Calculations on magnesium hafnate (MgHfO₃) (R3̄) with SevenNet-0 (machine-learned potential) yield an average volume per atom of 11.7 A^3/atom.
Calculations on Cl6 Cs2 Si1 (Fm3̄m) with AM05 yield an average volume per atom of 31.5 A^3/atom.
Calculations on TiPd2 (I4/mmm) (-3% uniaxial strain along [001]) with SOGGA11 yield an average volume per atom of 15.6 A^3/atom.
With DFT (r2SCAN), we obtain for ReO3-type CaHfF₆ an average volume per atom of 19.2 A^3/atom.
In the lab, ZrB2 (P6/mmm) shows a volume of 10.18 Å³/atom (diffraction). Calculations on AlB2-type zirconium boride with r2SCAN+rVV10 yield an average volume per atom of 10.3 A^3/atom.
With DFT-PBEsol, we obtain for mercury titanate (HgTiO₃) (R3̄) an average volume per atom of 12.2 A^3/atom.
When Mg1 Mo1 N2 (P63/mmc) at ambient pressure is measured, the volume is 9.68 Å³/atom (298 K, diffraction). Calculations on Mg1 Mo1 N2 (P6₃/mmc) (at 6 GPa) with DFT (LDA) yield an average volume per atom of 9.1 A^3/atom.
Measurements on BaSi2 (P-3m1) at ambient pressure find a volume of 25.20 Å³/atom (diffraction). Calculations on trigonal barium silicide (at 1 GPa) with PET-OMAD-S (machine-learned potential) yield an average volume per atom of 24.1 A^3/atom.
Calculations on TiZr3 (Pmm2) with DFT-PBEsol yield an average volume per atom of 21.1 A^3/atom.
With rVV10, we obtain for Hf1 Pt1 Se6 Sn1 (Cm) an average volume per atom of 25.0 A^3/atom.
Calculations on Cu4MnSe4 (I-42m) (at 4 GPa) with DFT-PBEsol yield an average volume per atom of 17.7 A^3/atom.
In the lab, unstrained GaN (P63mc) shows a volume of 11.52 Å³/atom (diffraction). Calculations on rock-salt gallium mononitride (+1% axial strain in the [001] direction) with DFT (LDA) yield an average volume per atom of 9.2 A^3/atom.
Calculations on Mo2 Ta3 (R3̄m) with EAM (force field) yield an average volume per atom of 17.0 A^3/atom.
Calculations on Hf1 S4 Sn1 (P3m1) with MACE-MPA-0+D3(BJ) (machine-learned potential) yield an average volume per atom of 21.9 A^3/atom.
Calculations on Pb5S2Se2Te (R3m) (+2% uniaxial strain along [0001]) with MACE-MPA-0 (machine-learned potential) yield an average volume per atom of 30.2 A^3/atom.
With PET-MAD-S 1.6 (machine-learned potential), we obtain for Ag1 Pd1 Sn1 Zr1 (F4̄3m) an average volume per atom of 18.5 A^3/atom.
With DFT (r2SCAN), we obtain for Cr1 Mn3 Ru4 (Im3̄m) an average volume per atom of 13.4 A^3/atom.
With hybrid DFT (HSE06), we obtain for Ba1 Ni3 (R3̄m) (-1% axial strain in the [0001] direction) an average volume per atom of 18.9 A^3/atom.
Calculations on Ag1 Al1 Cu1 (I4mm) with hybrid DFT (HSE06) yield an average volume per atom of 14.6 A^3/atom.
With hybrid DFT (HSE06), we obtain for Au4 Cr1 (C2/m) (biaxially strained by +4.5% in the (001) plane) an average volume per atom of 17.8 A^3/atom.
With DFT-PBEsol, we obtain for Cd1 Hg1 Mg4 S6 (P3m1) an average volume per atom of 23.4 A^3/atom.
With AM05, we obtain for Cs2LiTlCl6 (Fm-3m) (+0.5% biaxial strain in the (001) plane) an average volume per atom of 29.0 A^3/atom.
Calculations on Ir1 Mg1 Zn2 (P4/mmm) with vdW-DF-cx yield an average volume per atom of 14.5 A^3/atom.
With optB88-vdW, we obtain for Au1 Co1 O2 (R3̄m) an average volume per atom of 11.4 A^3/atom.